compound	symmetry	system	functional	result	expt.
SrPd3P2	C2/m	(001) surface	DFT (r2SCAN)	E_vac − E_F 2.11 eV	-
α-silicon nitride	-	-	DFT (r2SCAN)	κ_ph,a (300 K, r2SCAN BTE) 139.78 W/(m·K); lattice thermal conductivity along the b axis at 300 K (BTE, r2SCAN) 139.78 W/(m·K); phonon thermal conductivity along the c axis at 300 K from r2SCAN Boltzmann transport calculations 183.27 W/(m·K); phonon mean free path at which the normalized cumulative κ_L reaches 0.5 (BTE with r2SCAN, T = 300 K) 666.0 nm; average lattice thermal conductivity κ_L at 300 K without isotope scattering (Boltzmann transport equation, r2SCAN) 158.26 W/(m·K); Γ_4ph/Γ_total of heat-carrying phonons at 300 K (r2SCAN, BTE) 1.4 %	thermal conductivity = 59 W/(m K) (300 K)
AcCdIn	C2/m	-	DFT (r2SCAN)	ΔE_f -0.55 eV per atom	-
Sc2O	I41/amd	-	linear response in r²SCAN	electron-phonon coupling constant λ 0.27	-
Ta4W3	I4/mmm	-	Eliashberg theory (on r²SCAN's linear response, with PBEsol's spin-orbit correction)	electronic heat capacity coefficient calculated with r2SCAN, after any correction for spin-orbit interaction 20.56 mJ/(mol K²); T_c (anisotropic Eliashberg, r2SCAN, any SOC correction included) 1.1 K; electron-phonon coupling strength from r²SCAN with any correction for spin-orbit interaction 0.49; r2SCAN-based isotropic Migdal–Eliashberg critical temperature corrected for spin-orbit interaction where applicable 0.9 K; clean-limit λ_L (r2SCAN, SOC-corrected where applicable) 36 nm; ξ_0 (clean limit, r2SCAN + any SOC correction) 586 nm	-
AgAlTeS	Cc	-	HSEsol	clamped-ion dielectric permittivity ε(∞) 6.36; frequency of the lowest Γ-point optical mode 39 cm⁻¹; top of the phonon spectrum at Γ with the LO–TO correction applied 470 cm⁻¹	-
Y2Sc2Ge2O	I4/mmm	-	DFT (r2SCAN)	cell volume per atom 19.8 A^3/atom	-
MgHg2Te3	Cc	temperature: 300, mass of: Hg, mass: 24.3	Boltzmann equation in r²SCAN+rVV10, with Hg's mass set to 24.3	average frequency-normalised phonon broadening at 300 K from Boltzmann transport in r2SCAN with a modified mass for one element 9.46 %	-
Ba3Cu4As4	C2/m	-	phonons alone in r²SCAN, at 300 K	electron MFP at 300 K (r²SCAN, incl. SOC correction if any) 13.2 nm; ρ_ph(300 K) 48.94 μΩ cm	-
Ga2TeSe2	Cc	(010) facet	DFT (r2SCAN)	surface energy 0.33 J m⁻²	-
MgZn2P2	P-3m1	-	strained cells' levels (r²SCAN, without spin-orbit coupling)	deformation potential E_def of the valence band 2.4 eV	-
Fe2CoGa	F-43m	(210) facet	DFT (r2SCAN)	E_vac − E_F 4.27 eV	-